Calculated properties

crystal, space group, case, theory, result, experimental value
ruthenia (RuO₂), "P4₂/mnm, no. 136", non-spin-polarized, r²SCAN, shear modulus 106 GPa; Young's modulus 283 GPa, -
manganous oxide (MnO), "R3̄m, no. 166", -, r2SCAN+U, density 5.36 g/cm³; energy above competing phases 38 meV/atom, MnO (Fm-3m): density = 5440 kg/m³ (293 K)
Ga₅O₆, "C2/m, no. 12", -, r²SCAN, magnetic moment 0.0 μB per atom, -
Ni₇O₈, "Cmmm, no. 65", -, r2SCAN+U, magnetic moment 0.0 μB per atom, -
NiAs-type cobaltous sulfide, "P6₃/mmc, no. 194", -, GGA-PBE, magnetic moment 0.0 μB per atom, -
LiNbO3-type LiOsO3, R3c, share: 5, HSE06 with 5% exact exchange, band gap by HSE06 with 5% exact exchange 0.28 eV, -
Mo2Ni3Si, P63/mmc, -, r²SCAN, bulk modulus 263 GPa, -
EuW₂Si₂N, "P4/mmm, no. 123", -, r²SCAN, bulk modulus 181 GPa, -
RhSbS4, I41md, -, r²SCAN, calculated band gap 0.0 eV, -
Ca₅Au₃, "I4/mcm, no. 140", -, GGA-PBE, magnetic moment 0.0 μB per atom, -
CeNi₂Sn₂, "I4/mmm, no. 139", -, r²SCAN, volume 20 Å³ per atom, volume = 19.95 Å³/atom (diffraction)
manganese bismuth telluride (Bi₂MnTe₄), "R3̄m, no. 166", -, r²SCAN, calculated band gap 1.1 eV, "band gap = 0.17 eV (single crystal, 30 K, infrared interband onset)"
RbV₂HS₂, "P4/mmm, no. 123", -, r2SCAN+rVV10, calculated least direct gap 0.83 eV, -
Mn2PtTiO6, R3, -, r2SCAN+U, calculated band gap 1.2 eV, -
As₃PTeS₄, "P1̄, no. 2", -, r2SCAN+rVV10, density 3.56 g/cm³; energy above competing phases 78 meV/atom; cohesive energy 3.14 eV/atom, -
SbCl₅·H₂O, "P1, no. 1", -, "PET-MAD, harmonic (on a structure that the potential relaxed and DFT didn't)", "lowest optical phonon at Γ (negative if imaginary) by a learned potential 27 cm⁻¹; highest phonon at Γ without the LO shift by a learned potential 3769 cm⁻¹; lowest phonon among the waves that double the cell (negative if imaginary) by a learned potential -25 cm⁻¹; most imaginary phonon (negative, or 0 if there is none) by a learned potential -25 cm⁻¹; top of the phonon spectrum by a learned potential 3773 cm⁻¹", -
Li2CdGeSe4, Pmn21, -, HSEsol, calculated least direct gap 2.47 eV; density 4.45 g/cm³; energy above competing phases -23 meV/atom, "Li2CdGeSe4 (Pna21): band gap = 2.5 eV (powder, diffuse reflectance); Li2CdGeSe4 (orthorhombic): density = 4.357 g/cm³ (X-ray density)"
ScO₂H, "R3̄m, no. 166", -, GGA-PBE, volume 10 Å³ per atom, -
HeMn₂F₆, "C2, no. 5", -, r2SCAN+U, largest atomic moment 3.32 μB; magnetisation 0.81 T; size of the spin polarisation at Fermi level 100 %; lead of parallel spins over the best other order 12.6 meV per magnetic atom, -
KLiMg₂H₆, "P3̄1m, no. 162", -, r²SCAN, calculated band gap 4.0 eV, -
HoWN₃, "C2/c, no. 15", non-spin-polarized, GGA-PBE, formation energy -1.0 eV per atom, -
LiMoO₂, "P1̄, no. 2", -, r²SCAN, formation energy -2.1 eV per atom, -
BaCu₄Al₄, "I4/m, no. 87", non-spin-polarized, r²SCAN, volume 18 Å³ per atom, -
Sc₂Ir₂In, "P4/mbm, no. 127", -, r²SCAN, volume 18 Å³ per atom, -